Calculated properties

Measurements on BiSBr (Pnma) find a volume of 26.00 Å³/atom (diffraction). demicheleite-(Br) (BiSBr) (Pnma) was studied in r2SCAN+D4, where its atomic volume equals 27.8 A^3/atom.
Experimentally, KSbP2Se6 (P21) has a volume of 27.52 Å³/atom (diffraction). Within r2SCAN+rVV10, monoclinic KSbP<sub>2</sub>Se<sub>6</sub> (P2<sub>1</sub>) is found to have an atomic volume of 27.0 A^3/atom.